Computed values

## Ta3Hf (Cmmm, no. 65), ε = +3% along [001], all other strain components zero
GGA-PBEsol results
calculated band-gap energy: 0.00 eV

## Ga6PN5 (P31m, no. 157)
GGA-PBEsol results
bulk modulus B_0: 161 GPa

## Ga2Mn6CN (P4/mmm, no. 123), -1.5% [001] uniaxial strain
rSCAN results
total magnetic moment per atom: 1.70 μB/atom

## plumbous bromide (Cmce, no. 64), under biaxial strain of +1% in the (001) plane, other dimensions fixed
HSE06 hybrid DFT results
calculated band-gap energy: 3.39 eV
measured: unstrained PbBr2 (Pnma): optical gap = 3.97 eV (8 K, polarized reflectance)

## In4CdMgSe8 (F-43m, no. 216)
PET-OMAD-S (machine-learned potential) results
longitudinal wave velocity of the polycrystalline aggregate: 3.557 km/s
transverse sound velocity v_t of the polycrystalline aggregate: 1.390 km/s
Debye temperature Θ_D from the average sound velocity: 158.3 K

## gallium monosulfide, free-standing 2D crystal, +0.8% uniaxial strain along the shortest lattice vector
PW91 results
E(ε) − E(0): 0.346 meV/atom
σ_2D (uniaxial, tensile positive): 0.569 N/m

## SnBi2MgO6 (Cm, no. 8)
r2SCAN meta-GGA results
remark: doubtful: it includes the strain energy of another functional's geometry
enthalpy of formation: -1.74 eV/atom

## beryllium (P63/mmc, no. 194)
optB86b-vdW results
remark: without LO-TO splitting
highest-frequency Γ mode without LO–TO splitting: 686 cm-1